First-principles data

Compound; Space group; Case; Functional; Remark; Result; experiment
ScTiMn4; F-43m; spins tetrahedral; PBEsol; -; "lattice constant a 6.740 Å; ρ_calc 6.780 g/cm3; mean distance to the closest neighbouring atom 2.515 Å"; -
intermetallic FePd6Ni2; #69; (001)-plane biaxial strain: +2.4%; PBEsol; -; "lattice constant a 3.912 Å; b-axis lattice constant 11.28 Å; c-axis length 11.11 Å; ρ_calc 11.00 g/cm3; mean distance to the closest neighbouring atom 2.566 Å; shortest bond length from Pd to its first coordination sphere 2.565 Å"; -
cobalt nickel germanide Co7NiGe4; #12; -; PBEsol; -; "lattice constant a 11.42 Å; b-axis lattice constant 3.700 Å; c-axis length 7.401 Å; ρ_calc 9.482 g/cm3; mean distance to the closest neighbouring atom 2.369 Å; angle between the a and c axes of the conventional cell 121.5 degrees"; -
lanthanum osmium arsenide LaOs4As12; #204; -0.8% uniaxial deformation along [111]; r2SCAN; -; "lattice constant a 8.568 Å; ρ_calc 9.500 g/cm3; mean distance to the closest neighbouring atom 2.503 Å; shortest bond length from Os to its first coordination sphere 2.455 Å; first-shell Os bond distance (max.) 2.461 Å; mean lateral strain ε_lat 0.212 %"; unstrained LaOs4As12 (filled skutterudite, Im-3): a = 8.544 Å
Zr3Te2; I4/mmm; +1.5% biaxial strain in the (001) plane; r2SCAN+D3(BJ); -; "lattice constant a 3.803 Å; c-axis length 17.90 Å; ρ_calc 6.785 g/cm3; mean distance to the closest neighbouring atom 2.964 Å; shortest bond length from Te to its first coordination sphere 2.956 Å; first-shell Te bond distance (max.) 2.995 Å"; -
InGa3Al4As8; C2; -; HSE06; -; "lattice constant a 11.45 Å; b-axis lattice constant 11.46 Å; c-axis length 8.101 Å; ρ_calc 4.549 g/cm3; mean distance to the closest neighbouring atom 2.467 Å; angle between the a and c axes of the conventional cell 134.9 degrees"; -
orthorhombic CaVO3; Pnma; at 4 GPa; r2SCAN; -; "lattice constant a 5.323 Å; b-axis lattice constant 7.477 Å; c-axis length 5.282 Å; ρ_calc 4.393 g/cm3; mean distance to the closest neighbouring atom 1.993 Å; shortest bond length from Ca to its first coordination sphere 2.348 Å"; "CaVO3 (orthorhombic GdFeO3-type perovskite, Pnma): b = 7.543 Å (four-axes X-ray diffraction, on the paper's own axes); CaVO3 (perovskite type, Pnma) at ambient pressure: density = 4.291 g/cm³ (X-ray cell volume)"
TeS; #1; -; PBEsol; -; "lattice constant a 4.059 Å; b-axis lattice constant 4.194 Å; c-axis length 10.46 Å; ρ_calc 5.059 g/cm3; mean distance to the closest neighbouring atom 2.379 Å; minimum distance from Te to any other atom 2.506 Å"; -
TiNbGaC; P-6m2; -; r2SCAN; -; "lattice constant a 3.084 Å; c-axis length 13.54 Å; ρ_calc 6.625 g/cm3; mean distance to the closest neighbouring atom 2.305 Å"; -
NaSbTe2; #15; -; HSE06; -; "lattice constant a 8.845 Å; b-axis lattice constant 9.268 Å; c-axis length 7.684 Å; ρ_calc 4.993 g/cm3; mean distance to the closest neighbouring atom 2.898 Å"; NaSbTe2 (cubic, Fm-3m): density = 5.24 g/cm³ (X-ray density, metastable, quenched)
C3H9ISn; #11; pressurized to 4.5 GPa; r2SCAN+D3(BJ); doubtful: the cells may differ in a second way, such as a distortion that only some of them made, so their differences needn't come from the stated change; "lattice constant a 6.054 Å; b-axis lattice constant 7.368 Å; c-axis length 6.360 Å; shortest bond length from I to its first coordination sphere 2.801 Å; first-shell I bond distance (max.) 3.366 Å"; -
tin gold hydride SnAu2H8; #2; +1.6% uniaxial deformation along [100]; r2SCAN+D3(BJ); -; "lattice constant a 4.662 Å; b-axis lattice constant 4.993 Å; c-axis length 6.084 Å; ρ_calc 6.987 g/cm3; mean distance to the closest neighbouring atom 1.733 Å; shortest bond length from Au to its first coordination sphere 1.699 Å"; -
intermetallic Sr4In3Al; #25; -; r2SCAN; -; "lattice constant a 4.450 Å; b-axis lattice constant 4.890 Å; c-axis length 12.78 Å; ρ_calc 4.312 g/cm3; mean distance to the closest neighbouring atom 3.228 Å; shortest bond length from Al to its first coordination sphere 2.962 Å"; -
Ca4Bi4O8IBr3; Cm; -1% biaxial strain in the (010) plane; r2SCAN; -; "lattice constant a 11.26 Å; b-axis lattice constant 11.28 Å; c-axis length 6.912 Å; ρ_calc 6.153 g/cm3; mean distance to the closest neighbouring atom 2.479 Å; shortest bond length from Ca to its first coordination sphere 2.315 Å"; -
intermetallic FeNi5; #47; -; PBEsol; -; "lattice constant a 2.457 Å; b-axis lattice constant 3.473 Å; c-axis length 7.378 Å; ρ_calc 9.211 g/cm3; mean distance to the closest neighbouring atom 2.453 Å; shortest bond length from Fe to its first coordination sphere 2.457 Å"; -
lanthanum iridium platinum silicide LaIrPtSi2; #129; -; r2SCAN; -; "lattice constant a 4.221 Å; c-axis length 10.03 Å; ρ_calc 10.83 g/cm3; mean distance to the closest neighbouring atom 2.603 Å"; -